First-principles data

Task: estimate the r²SCAN+D3(BJ) result for the (11-20) surface of MgLuAlO4 (R3m) (5.0 Å film).
Answer: theoretical smallest direct gap 3.704 eV

Q: What does HSE06 give for orthorhombic La3Ni2Ge2 (Immm, orthorhombic) (remark: doubtful: it includes the strain energy of another functional's geometry)?
A: The energy of formation is -0.70 eV/atom.

Q: What does PET-OMat-S (machine-learned potential) give for the point defect Mg_{Sc} (site 1 of 3) in monoclinic Sc5In2N7 (C2/m, monoclinic) (1 of 10 replaced)?
A: The substitution energy is 2.91 eV.

Task: estimate the PBEsol result for a neutral N vacancy (site 2 of 2) in Al6N5P (P31m) (36-atom cell).
Answer: net spin moment of the cell 1 μB and largest spin moment on one atom 0.072 μB

Q: What does PBEsol+DMFT give for the point defect Zn_{Ni} in rhombohedral BiNiF6 (R-3, rhombohedral) (1 of 4 replaced)?
A: The largest lasting moment of a d shell in the paramagnet is 1.753 μB and the largest instantaneous moment of a d shell is 1.825 μB.

Q: What does HSE06 give for rhombohedral ordered Cd0.2Zn0.8S0.4Se0.6 (R3m, rhombohedral)?
A: The lattice constant a is 4.015 Å, the lattice constant c is 49.31 Å, the density is 4.884 g/cm³, the mean distance to the nearest neighbour is 2.416 Å and the shortest distance between two atoms is 2.339 Å.

Task: estimate the BEEF-vdW result for monoclinic CuSbS3 (C2/m, monoclinic).
Answer: volume 27.0 Å³/atom

Q: What does r2SCAN give for the point defect S_{N} (site 2 of 6) in rhombohedral Hf4Ti3CN6 (R3m, rhombohedral) (doped with 16.7% sulfur)?
A: The lattice constant a is 3.192 Å, the lattice constant c is 55.55 Å, the mean distance from the doped site to its 6 nearest neighbours is 2.592 Å and the change in volume per atom is 7.289 %.

Q: What does PBEsol give for the (11-20) surface of trigonal KPtO6I (P312, trigonal) (film 10.4 angstroms in thickness)?
A: The ionization energy is 6.30 eV.

Q: What does MACE-MPA-0 (machine-learned potential) give for Al2AsSb (I-42d)?
A: The energy of formation is -0.30 eV/atom.

Task: estimate the PBEsol result for triclinic CuWO4 (P-1) (remark: not the ground state).
Answer: volume 11.1 Å³/atom
Experiment gives CuWO4 (P-1) a volume of 11.10 Å³/atom (diffraction).

Task: estimate the HSE06 result for a thin (100)-oriented layer of HfZrCoAs (thickness ≈ 10 Å, indices referred to the ordered cell, Sb substituted for the outermost As).
Answer: density of states within about 0.2 eV of the Fermi level 0.539 states/eV per atom